Computed values

r2SCAN meta-GGA predicts that the (0001) surface of GeSiTe3 in P-31m has a surface energy per unit area of 0.05 J/m2. r2SCAN meta-GGA predicts that GaTlSe₂ in I4/mcm, tetragonal has a density of 6.77 g/cm3, an E_coh of 2.63 eV/atom and a DOS(E_F) of 0.035 per eV per atom. Experiment gives it a density of 6.72 g/cm³ (TlSe type, high-pressure form II, directly measured density). HSEsol gives SrGe₂₆Te₂₇ in Fm3̄m, cubic a computed band gap of 0.58 eV. r2SCAN meta-GGA gives Pt₂MgPa in Fm3̄m, cubic an atomic volume of 19.4 Å3/atom. r2SCAN meta-GGA gives Sr₃Ge₂O₇ in I4/mmm, tetragonal a density of 5.93 g/cm3, a signed distance to the hull of all other phases (positive above) of 76 meV per atom and an E_coh of 5.33 eV/atom. r2SCAN meta-GGA gives Co3Ga2 in P4/mmm a transport spin polarisation P_t (negative for minority spin) of 35 %, a lowest intraband plasma frequency over all polarization directions of 2.65 eV, an intraband plasma frequency maximised over crystal directions of 4.91 eV, a ρλ of 12.8 10⁻¹⁶ Ω m², a resistivity × electron MFP, best axis of 9.6 10⁻¹⁶ Ω m² and a ρλ along the worst axis of 40.6 10⁻¹⁶ Ω m². r2SCAN+rVV10 predicts that Gd₂Rb₂Sb₂Se₉ in C2/m, monoclinic has a largest local moment of 7.00 Bohr magnetons, a saturation magnetic polarisation J_s of 0.00 T and a lowest energy among non-FM spin configurations, referenced to FM of -1 meV per magnetic atom. an optimally tuned hybrid (PBE-based, with a spin-orbit correction) predicts that CdHg₂MgS₄ in I4̄2m, tetragonal has a computed band gap indirectness (E_dir − E_g) from the optimally tuned hybrid of 0.00 eV. r2SCAN meta-GGA predicts that the (112̄0) facet of In₄Pt₄Dy in P6₃/mmc, hexagonal has a surface energy per unit area of 1.14 J/m2. r2SCAN meta-GGA gives K₄TeO₅ in I4, tetragonal an energy of the self-trapped electron level below the conduction band edge of 2.21 eV, a stabilization energy due to electron self-trapping of 0.77 eV and a depth of the self-trapped electron level on Te of 2.21 eV. r2SCAN meta-GGA predicts that the (1 1 0) facet of CoThBC in P4/nmm, tetragonal (spin-paired calculation) has a WF of 3.01 eV. r2SCAN+rVV10 gives Ag₈Se in I4/mmm, tetragonal an atomic volume of 17.4 Å3/atom. r2SCAN meta-GGA gives the (1 1 1̄) facet of Ag₃Mg₉Sr in C2/m, monoclinic a surface energy per unit area of 0.82 J/m2. r2SCAN meta-GGA predicts that the (0001) facet of In₂CaP₂ in P6₃/mmc, hexagonal has a non-dissociative CH₄ adsorption energy with the r2SCAN functional of -0.13 eV. r2SCAN meta-GGA gives InPdY in P6̄2m, hexagonal a shear elastic modulus of 32 GPa and an E of 86 GPa. r2SCAN+rVV10 gives Mn₂Ho₂O₇ pyrochlore a conduction-band density of states effective mass of 1.10 mₑ, a hole density-of-states effective mass of 4.26 mₑ, a minimum energy separation to the next conduction band for states near the CBM of 0.00 eV, a m*_e along the lightest axis of 1.11 mₑ, an electron effective mass in the heaviest direction of 1.11 mₑ and an energy separation between the CBM and the opposite-spin conduction band edge of 0.54 eV. r2SCAN+rVV10 predicts that Bi₂Ca₂Sr₂S in I4/mmm, tetragonal has a density of 5.00 g/cm3, a signed distance to the hull of all other phases (positive above) of -4 meV per atom and an E_coh of 3.85 eV/atom. r2SCAN meta-GGA predicts that ZnFe₃C in R3̄m, rhombohedral has a largest local moment of 2.42 Bohr magnetons, a saturation magnetic polarisation J_s of 0.00 T, a magnitude of the spin polarization at the Fermi level of 0.00 % and a lowest energy among non-FM spin configurations, referenced to FM of -96 meV per magnetic atom. rev-vdW-DF2 gives 1T-HfSe₂ an enthalpy of formation of -1.34 eV/atom. r2SCAN meta-GGA gives the (101̄1) facet of Sn₃Hf₅ in P6₃/mcm, hexagonal a WF of 3.75 eV. r2SCAN+rVV10 gives Sr₈P₅F in I4̄, tetragonal a net magnetization of 0.00 μB/atom. DFT (PBEsol) predicts that Al₁₅Ir₂₄La₈Si in Cmm2, orthorhombic has a net magnetization of 0.00 μB/atom. vdW-DF3-opt2 predicts that Sc₂NCl₂ in P3̄m1, trigonal has an E_exf per unit area of 17.04 meV Å⁻². HSE06 hybrid DFT gives Sr3(BO3)2 in Pnnm a computed direct band gap of 5.30 eV and a computed band gap with SOC of 5.30 eV. r2SCAN meta-GGA predicts that the (11-20) surface of HgInAsSe in R3m has an IP of 5.36 eV. r2SCAN meta-GGA predicts that Nb5Os in Cmmm has an atomic volume of 17.1 Å3/atom. HSE06 hybrid DFT gives Bi8In4TaNb3O28 in P2/m a net magnetization of 0.00 μB/atom. r2SCAN+rVV10 gives the (0001) facet of TaBiBa₂O₆ in R3̄, rhombohedral a surface energy per unit area of 0.89 J/m2. HSE06 hybrid DFT gives NiCa₂₃Ge₄O₃₂ in Cmmm, orthorhombic an atomic volume of 13.7 Å3/atom. r2SCAN meta-GGA predicts that HfPdCu2 in Pmmn has a net magnetization of 0.00 μB/atom. r2SCAN+rVV10 predicts that the (1 1 1) facet of Rb₃BP₂ in C2/c, monoclinic has a surface energy per unit area of 0.31 J/m2. r2SCAN+rVV10 gives SrZnF4 in I41/a an atomic volume of 14.1 Å3/atom. When it is measured, the volume is 14.42 Å³/atom (diffraction).